First-principles data

* Pd₅AuIn₃ in P6₃/mcm, Zn dopant on a Pd site (14-fold site), substituted fraction x = 1/20: r2SCAN meta-GGA lattice constant a 7.914 Å, lattice constant c 5.618 Å, mean distance from the doped site to its 14 nearest neighbours 2.929 Å, change in volume per atom -0.395 %
* MgHfN₂ in Fdd2: HSE06 hybrid DFT lattice constant a 6.808 Å, lattice constant b 6.810 Å, lattice constant c 9.625 Å, density 6.872 g/cm³, mean distance to the nearest neighbour 2.066 Å, mean distance from Mg to its 4 nearest neighbours 2.124 Å
* BaTeO₄ in P2₁/c: HSE06 hybrid DFT lattice constant a 5.968 Å, lattice constant b 5.062 Å, lattice constant c 14.81 Å, density 5.309 g/cm³, mean distance to the nearest neighbour 2.017 Å, β of the conventional cell 113.2 °; vs experiment: a = 5.908, b = 5.019 Å (single crystal, 295 K, single-crystal X-ray diffraction, on the paper's own axes)
* CsCl-type CoSi in Pm-3m, Zn substituting for Co, 12.5% Zn: r2SCAN meta-GGA lattice constant a 2.789 Å, mean distance from the doped site to its 8 nearest neighbours 2.476 Å, change in volume per atom 2.845 %
* Cu₂CdSnSe₃Te in Cm, Ni dopant on a Cu site, doped with 12.5% nickel: r2SCAN meta-GGA lattice constant a 8.435 Å, lattice constant b 8.389 Å, lattice constant c 7.188 Å, mean distance from the doped site to its 4 nearest neighbours 2.438 Å, change in volume per atom -0.115 %
* Chevrel-phase KMo₆S₈, P dopant on a S site (3-fold site), substituted fraction x = 1/16: r2SCAN meta-GGA lattice constant a 9.318 Å, lattice constant c 11.80 Å, mean distance from the doped site to its 3 nearest neighbours 2.414 Å, change in volume per atom 0.340 %
* CaMnF5 in C2/c, Mg substituting for Mn, 1 in 4: r2SCAN meta-GGA (remark: not the ground state) lattice constant a 8.932 Å, lattice constant b 6.343 Å, lattice constant c 7.697 Å, mean distance from the doped site to its 6 nearest neighbours 1.971 Å, change in volume per atom -2.889 %
* Mo₄Al₃ in I4/mmm, W dopant on a Mo site (next to 6 Al and 8 Mo), substituted fraction x = 1/20: r2SCAN meta-GGA lattice constant a 3.234 Å, lattice constant c 20.48 Å, mean distance from the doped site to its 14 nearest neighbours 2.888 Å, change in volume per atom 0.039 %
* Ba2LuIrO6 in Fm-3m, Pt substituting for Ir, 1 in 4: r2SCAN meta-GGA lattice constant a 8.290 Å, mean distance from the doped site to its 6 nearest neighbours 2.014 Å, change in volume per atom 0.200 %
* AuCu₃ in Pmmm: r2SCAN meta-GGA lattice constant a 2.733 Å, lattice constant b 3.502 Å, lattice constant c 5.459 Å, density 12.32 g/cm³, mean distance to the nearest neighbour 2.541 Å, shortest distance between two atoms 2.473 Å
* Ca₃Al₂Si₂ in C2/m, Ge dopant on an Al site, substituted fraction x = 1/10: r2SCAN meta-GGA lattice constant a 6.101 Å, lattice constant b 18.41 Å, lattice constant c 4.066 Å, mean distance from the doped site to its 3 nearest neighbours 2.481 Å, change in volume per atom -0.670 %
* LaGaSbBi in P2₁, Ge dopant on a Bi site, substituted fraction x = 1/8: DFT (PBEsol) lattice constant a 4.348 Å, lattice constant b 4.403 Å, lattice constant c 11.69 Å, mean distance from the doped site to its 8 nearest neighbours 3.181 Å, change in volume per atom -1.498 %
* Mg₃In₂Ge₃N₈ in P-4: r2SCAN meta-GGA lattice constant a 4.734 Å, lattice constant c 9.057 Å
* Ti₅Al₂C₂N in R-3m, Sn dopant on a Ti site (next to 3 C), substituted fraction x = 1/20: r2SCAN meta-GGA lattice constant a 3.043 Å, lattice constant c 48.54 Å, mean distance from the doped site to its 3 nearest neighbours 2.288 Å, change in volume per atom 0.858 %
* Ga3Al2N3As2 in R3m, Sn substituting for As (next to 4 Ga), 12.5% Sn: r2SCAN meta-GGA lattice constant a 3.454 Å, lattice constant c 44.44 Å, mean distance from the doped site to its 4 nearest neighbours 2.509 Å, change in volume per atom 0.940 %
* RaPdO₂ in Cmcm: r2SCAN meta-GGA lattice constant a 5.949 Å, lattice constant b 9.456 Å, lattice constant c 5.303 Å